First-principles data

| Formula | Symmetry | System | experiment | Method | Remark | Result |
|---|---|---|---|---|---|---|
| Sc2InGaN4 | P3m1, trigonal | - | - | PBEsol on HSE06 bands + spin-orbit coupling | - | one-third of the trace of the electron mobility tensor at 300 K 436.0 cm²/(V s); electron mobility perpendicular to the c axis at 300 K 535.9 cm²/(V s); electron mobility parallel to c at 300 K 236.1 cm²/(V s); μn (∥ stress, 300 K) 236.1 cm²/(V s); average μe perpendicular to the stress direction at T = 300 K 535.9 cm²/(V s); μp at 300 K (isotropic average) 20.41 cm²/(V s) |
| ZrPtSn | F-43m, cubic | -1.5% strain applied along the [001] axis | - | PBEsol on HSE06 bands + spin-orbit coupling | - | one-third of the trace of the electron mobility tensor at 300 K 96.02 cm²/(V s); μn (∥ stress, 300 K) 84.06 cm²/(V s); average μe perpendicular to the stress direction at T = 300 K 102.0 cm²/(V s); μp at 300 K (isotropic average) 166.9 cm²/(V s); hole mobility parallel to the applied stress at 300 K 185.2 cm²/(V s); 300 K mobility of holes averaged over directions perpendicular to the stress 157.8 cm²/(V s) |
| chalcopyrite GaAlN2 | - | biaxially strained by +0.8% in the (100) plane | Al0.5Ga0.5N (alloy, P63mc): electron mobility = 33.6 cm²/(V s) (film, doped, 1.4e+18 carriers per cm³, 295 K, Hall mobility, van der Pauw Hall effect) | PBEsol on HSE06 bands + spin-orbit coupling | - | one-third of the trace of the electron mobility tensor at 300 K 1019 cm²/(V s); directionally averaged electron mobility in the plane of the applied strain at T = 300 K 1012 cm²/(V s); cross-plane electron mobility (normal to the strained plane, 300 K) 1034 cm²/(V s) |
| zinc-blende MgSe | F-43m, cubic | - | - | PBEsol on HSE06 bands + spin-orbit coupling | - | one-third of the trace of the electron mobility tensor at 300 K 313.7 cm²/(V s); μp at 300 K (isotropic average) 15.13 cm²/(V s) |
| GeSiC2 | P-4m2, tetragonal | pressurized to 10 GPa | - | PBEsol on HSE06 bands + spin-orbit coupling | doubtful | one-third of the trace of the electron mobility tensor at 300 K 1687 cm²/(V s); electron mobility perpendicular to the c axis at 300 K 1285 cm²/(V s); μp at 300 K (isotropic average) 437.3 cm²/(V s); in-plane (ab) hole mobility at 300 K 439.8 cm²/(V s); hole mobility parallel to c at T = 300 K 432.2 cm²/(V s) |
| GeSi5 | I-4m2, tetragonal | -0.8% strain applied along the [001] axis | - | PBEsol on HSE06 bands + spin-orbit coupling | doubtful | one-third of the trace of the electron mobility tensor at 300 K 1933 cm²/(V s); μn (∥ stress, 300 K) 404.4 cm²/(V s); average μe perpendicular to the stress direction at T = 300 K 2697 cm²/(V s); μp at 300 K (isotropic average) 1571 cm²/(V s); hole mobility parallel to the applied stress at 300 K 1563 cm²/(V s); 300 K mobility of holes averaged over directions perpendicular to the stress 1575 cm²/(V s) |
| half-Heusler NbRuSb | F-43m | - | - | PBEsol on HSE06 bands + spin-orbit coupling | - | one-third of the trace of the electron mobility tensor at 300 K 419.0 cm²/(V s); μp at 300 K (isotropic average) 110.7 cm²/(V s) |
| RbCdP | P4/nmm, tetragonal | - | - | PBEsol on HSE06 bands + spin-orbit coupling | - | one-third of the trace of the electron mobility tensor at 300 K 413.2 cm²/(V s); electron mobility perpendicular to the c axis at 300 K 458.8 cm²/(V s); electron mobility parallel to c at 300 K 322.0 cm²/(V s); μp at 300 K (isotropic average) 28.29 cm²/(V s); in-plane (ab) hole mobility at 300 K 39.79 cm²/(V s); hole mobility parallel to c at T = 300 K 5.278 cm²/(V s) |